Computed values

- Ba2NiThO6 (C2/m): hybrid DFT (HSE06) calculated minimum direct energy gap 2.97 eV
- CaMgSe$_{2}$ (R$\bar{3}$m, no. 166): hybrid DFT (HSE06) calculated minimum direct energy gap 3.68 eV
- Ba$_{2}$BiSbSr$_{2}$Te (I2$_{1}$2$_{1}$2$_{1}$, no. 24): hybrid DFT (HSE06) calculated minimum direct energy gap 1.55 eV
- O$_{8}$SSc$_{2}$Se$_{2}$Zr$_{4}$ (P6$_{3}$/mmc, no. 194): hybrid DFT (HSE06) calculated minimum direct energy gap 2.08 eV, calculated E$_{g}$^SOC 1.74 eV
- MgO$_{4}$Zn$_{3}$ (Cm, no. 8): hybrid DFT (HSE06) calculated minimum direct energy gap 3.08 eV; vs experiment: MgO4Zn3 (alloy, P63mc): band gap 3.83 eV (film, optical absorption)
- ScTi3N5 (Cm): r²SCAN+rVV10 calculated minimum direct energy gap 1.04 eV
- BrF$_{5}$ (P$\bar{1}$, no. 2): hybrid DFT (HSE06) calculated minimum direct energy gap 5.54 eV
- AgO (P2$_{1}$/c, no. 14): hybrid DFT (HSE06) calculated minimum direct energy gap 1.09 eV
- FeO$_{3}$Y (R3c, no. 161): hybrid DFT (HSE06) calculated minimum direct energy gap 4.05 eV; vs experiment: FeO3Y (Pnma): band gap 2.6 eV (n-type)
- FePTe (P21/c): hybrid DFT (HSE06) calculated minimum direct energy gap 1.86 eV
- I$_{2}$SiTe (Pna2$_{1}$, no. 33): hybrid DFT (HSE06) calculated minimum direct energy gap 3.18 eV
- SrO2 (C2): DFT (r2SCAN) calculated minimum direct energy gap 1.81 eV
- Mg$_{3}$N$_{2}$ (C2/m, no. 12): DFT (r2SCAN) calculated minimum direct energy gap 1.37 eV; vs experiment: Mg3N2 (anti-bixbyite, Ia-3): band gap 2.8 eV
- ErHOSe (Pnma, no. 62): r²SCAN+rVV10 (remark: 4f levels left out) calculated minimum direct energy gap 3.14 eV
- GeMg$_{2}$P$_{4}$Sn (I$\bar{4}$, no. 82): HSEsol calculated minimum direct energy gap 2.11 eV, ρ 3.28 g/cc, E$_{compound}$ − E$_{competing}$ phases 19 meV per atom
- GeS (P6$_{3}$mc, no. 186): hybrid DFT (HSE06) calculated minimum direct energy gap 2.98 eV; vs experiment: GeS (Pnma): smallest direct gap 1.6 eV (single crystal, room-temperature absorption)